DFT results

## MoP (P6₃/mmc), under biaxial strain of +3% in the (0001) plane
SevenNet-l3i5 (machine-learned potential) results
mean atomic volume: 15 A^3/atom
expt.: unstrained MoP (P-6m2): volume = 14.35 Å³/atom (diffraction)

## ordered Ba₀.₅Sr₀.₅NbO₃ (Fm-3m)
GGA-PBE results
mean atomic volume: 14 A^3/atom

## YB₆ (Pm-3m)
MS2 results
mean atomic volume: 10 A^3/atom

## GaIn₂P₃ (I-4m2)
GGA-PBE results
mean atomic volume: 25 A^3/atom

## rock-salt PbTe, +1.2% uniaxial deformation along [001]
r²SCAN results
mean atomic volume: 35 A^3/atom
expt.: unstrained PbTe (Fm-3m): volume = 33.90 Å³/atom (diffraction)

## Sr2PbSnO6 (P4/mmm)
GGA-PBEsol results
mean atomic volume: 14 A^3/atom

## LaSn2 (Cmce)
GGA-PBEsol results
mean atomic volume: 28 A^3/atom

## tetragonal SnK₂Cl₆
PET-OMat-S (machine-learned potential) results
mean atomic volume: 30 A^3/atom
expt.: volume = 27.61 Å³/atom (diffraction)

## Cs2LiSbCl6 (Fm-3m), at 4 GPa
SevenNet-l3i5 (machine-learned potential) results
mean atomic volume: 26 A^3/atom

## θ-Al₂O₃, under biaxial strain of +1% in the (001) plane
rigid-ion Morse (force field) results
mean atomic volume: 9 A^3/atom
expt.: unstrained Al2O3 (C2/m): volume = 9.37 Å³/atom (diffraction)

## Mn₃Cs₂N₂Se (P6/mmm)
GGA-PBE results
remark: not the ground state; doubtful
mean atomic volume: 33 A^3/atom

## ordered YSc₀.₅In₀.₅N₂ (C2/m)
PET-MAD-S 1.6+D3(BJ) (machine-learned potential) results
mean atomic volume: 13 A^3/atom

## Ag₃W₄ (Fmm2), -3% uniaxial deformation along [001]
GGA-PBE results
mean atomic volume: 16 A^3/atom

## TaWRu3Co3 (P4mm), -1.5% biaxial strain in the (001) plane
r²SCAN results
mean atomic volume: 13 A^3/atom

## ZrGe2SiO8 (P3)
SevenNet-0 (machine-learned potential) results
mean atomic volume: 20 A^3/atom

## PtTiRb₄Br₁₂ (P-3m1)
SevenNet-0 (machine-learned potential) results
mean atomic volume: 36 A^3/atom

## PtP₂ (C2/c)
PET-OMat-S (machine-learned potential) results
mean atomic volume: 17 A^3/atom
expt.: PtP2 (Pa-3): volume = 15.40 Å³/atom (diffraction)

## CuSn₅O₆ (P4mm), external pressure of 4 GPa
r2SCAN+D3(BJ) results
mean atomic volume: 15 A^3/atom

## B2Te3 (R-3c)
r2SCAN+rVV10 results
mean atomic volume: 27 A^3/atom

## VTaSe₅ (Pm)
PET-MAD-S 1.6+D3(BJ) (machine-learned potential) results
mean atomic volume: 27 A^3/atom

## NaLiMg2F6 (Amm2), at 2.5 GPa
LDA results
mean atomic volume: 10 A^3/atom

## FeSnSr₂O₆ (Fm-3m)
r²SCAN results
remark: doubtful
mean atomic volume: 12 A^3/atom

## moissanite-6H (SiC), P63mc configuration 1 prior to optimization
GFN1-xTB (tight binding) results
mean atomic volume: 11 A^3/atom
expt.: volume = 10.36 Å³/atom (6-layer polytype, diffraction)

## CsLi6BiO6 (R-3m)
MACE-MPA-0 (machine-learned potential) results
mean atomic volume: 12 A^3/atom